DFT results

crystal & symmetry & case & method & result & lab value \\
\hline
tetragonal Hf₃Ir₂ & No. 127 & - & GGA-PBE & formation energy -0.69 eV per atom & - \\
cubic Cs₂AgCoF₆ & No. 225 & - & r²SCAN & formation energy -2.40 eV per atom & - \\
orthorhombic chromium diselenide & No. 58 & - & r²SCAN & formation energy -0.66 eV per atom & - \\
YBr & P21/m & - & r²SCAN+D4 & formation energy -1.43 eV per atom & - \\
Fe2AuF3 & C2 & - & r²SCAN+U & volume 20.1 Å³ per atom & - \\
tetragonal CsNiO₂ & No. 122 & element: Ni & PBEsol+U+V & mean U by linear response 8.05 eV; mean V to the ligands by linear response 1.84 eV; d share of the valence-band top by PBEsol+U+V 9 % & - \\
orthorhombic Mn₃Fe₂RuAs₃ & No. 38 & - & GGA-PBE & formation energy -0.17 eV per atom & - \\
monoclinic ordered BiTeBr₀.₅Cl₀.₅ & No. 6 & - & r²SCAN+D3 & net magnetic moment 0.00 μB per atom & - \\
cubic RbCuBr₃ & No. 221 & - & GGA-PBEsol & density 4.93 g/cm³; states at Fermi level 0.32 per eV per atom & - \\
trigonal Mn₂Co₃Sb & No. 164 & - & r²SCAN & largest atomic moment 3.38 μB; magnetisation 1.53 T; size of the spin polarisation at Fermi level 100 %; lead of parallel spins over the best other order 90 meV per magnetic atom & - \\
cubic K₂UReO₆ & No. 225 & - & r²SCAN & largest atomic moment 1.09 μB; magnetisation 0.25 T; size of the spin polarisation at Fermi level 100 %; lead of parallel spins over the best other order 24.5 meV per magnetic atom & - \\
LiSrScF6 & P-31c & - & r²SCAN & formation energy -4.00 eV per atom & - \\
tetragonal ordered LiIn₀.₅Ga₀.₅Te₂ & No. 82 & - & the Wannier-Mott model (on r²SCAN's masses and permittivity) & binding energy of the exciton by the Wannier-Mott model 0.052 eV; radius of the exciton by the Wannier-Mott model 21.2 Å & - \\
rhombohedral Mg₈Mn₃O₁₁ & No. 166 & - & r²SCAN+U & formation energy -2.74 eV per atom & - \\
orthorhombic IrTe₂Br & No. 51 & - & r²SCAN+rVV10 & net magnetic moment 0.00 μB per atom & - \\
hexagonal HfVB₄ & No. 191 & - & r²SCAN & formation energy -0.88 eV per atom & - \\
orthorhombic K₂PbS₃ & No. 36 & - & r²SCAN+rVV10 & density 3.52 g/cm³; cohesive energy 3.22 eV/atom & - \\
triclinic Li₅Mo₆O₁₂ & No. 2 & - & r²SCAN+U & largest atomic moment 1.72 μB; magnetisation 0.00 T; lead of parallel spins over the best other order -164 meV per magnetic atom & - \\
KAlGeO4 & P63 & - & r²SCAN & volume 15.3 Å³ per atom & - \\
tetragonal LaMn₂Ge₂ & No. 139 & - & GGA-PBE & volume 19.1 Å³ per atom & - \\
Y2Mn3Ni & R-3m & - & r²SCAN & density 5.99 g/cm³; cohesive energy 3.90 eV/atom; states at Fermi level 0.84 per eV per atom & - \\
YLF (yttrium lithium fluoride) & - & - & PBE0 & net magnetic moment 0.00 μB per atom & - \\
Heusler LiNi₂Sn & - & - & GGA-PBE & density 7.44 g/cm³; energy above competing phases -4 meV/atom; cohesive energy 3.84 eV/atom; states at Fermi level 0.61 per eV per atom & - \\
BiScO3 & C2/c & - & r²SCAN & formation energy -2.55 eV per atom & - \\
K2Fe6O11 & P1 & - & r²SCAN+U & largest atomic moment 3.87 μB; magnetisation 0.00 T; lead of parallel spins over the best other order -213 meV per magnetic atom & - \\
Eu5Nb4SbO20 & I41/a & - & r²SCAN & volume 12.9 Å³ per atom & - \\
beta-silver bismuth selenide & - & - & HSE & calculated band gap 0.74 eV & AgBiSe2 (P-3m1): band gap 0.6 eV (at an unstated temperature) \\
AgCrZrSe4 & Imma & - & r²SCAN & net magnetic moment 0.00 μB per atom & - \\
LiMoO2 & P-1 & - & HSEsol & formation energy -2.05 eV per atom & - \\
rhombohedral La₂Hf₂Ta₂N₅ & No. 166 & - & r²SCAN & density 11.48 g/cm³; energy above competing phases 162 meV/atom; cohesive energy 6.91 eV/atom; states at Fermi level 0.28 per eV per atom & - \\
hexagonal Ta₃Os₃Be₂Si & No. 189 & - & r²SCAN & density 15.89 g/cm³; energy above competing phases 9 meV/atom; cohesive energy 7.30 eV/atom; states at Fermi level 0.46 per eV per atom & - \\
orthorhombic N₃S₄Br & No. 63 & - & r²SCAN+D4 & calculated band gap 1.42 eV & - \\